First-principles data

WC (space group F-43m) was studied in PBE, where its volume per atom equals 12.9 Å³ per atom. Experimentally, WC (P-6m2) has a volume of 10.32 Å³/atom (diffraction). As1 Pd5 Tl1 (space group P4/mmm) (under uniaxial strain of +1% in the [100] direction) was studied in r2SCAN, where its volume per atom equals 16.6 Å³ per atom. Within PBEsol, Si2 Sn1 (space group P6/mmm) is found to have a volume per atom of 19.5 Å³ per atom. N2 Sn1 Ti1 (space group Ima2) was studied in PBE, where its electron band mass equals 0.50 m_0. Within PBE, 24R-zinc sulfide (space group R3m) (+3% equibiaxial strain in (11-20)) is found to have a calculated direct gap Eg,dir of 1.676 eV. Experimentally, unstrained ZnS (β, zincblende, F-43m) has a band gap of 3.84 eV. Cs1 F6 Pb2 Rb1 (space group P4/mmm) was studied in PBE, where its E_f equals -2.61 eV per atom. cotunnite-type lead bromide was studied in HSE06, where its calculated E_gap equals 4.06 eV. When it is measured, the optical gap is 3.97 eV (8 K, polarized reflectance). Within PBEsol, Hf1 Li8 O6 (space group R-3) (+2.4% equibiaxial strain in (0001)) is found to have a perpendicular strain ε⊥ along the (0001) normal of -1.414 %.